First-principles data

crystal & space group & functional & mean atomic volume [A^3/atom] & measured \\
\hline
Tl2SnF2BrCl3 & C2, #5 & r2SCAN+rVV10 & 25.0 & - \\
Ba4PoI4 & C2/m & PBEsol & 44.7 & - \\
Mg2GeSe4 & Fd-3m, #227 & HSE06 & 22.8 & - \\
LuTaN2O & Fmmm, #69 & r2SCAN & 12.1 & - \\
Ru2PtNiAl4 & Pmm2 & PBEsol & 13.1 & - \\
Rb2TiBr4I2 & C2/m & PET-OMAD-S (machine-learned potential) & 34.2 & - \\
HfNiSi3 & Cmmm, #65 & MACE-MPA-0 (machine-learned potential) & 15.1 & - \\
BaNCOI & Pnma, #62 & HSE06 & 24.1 & volume 23.53 Å³/atom (298 K, diffraction) \\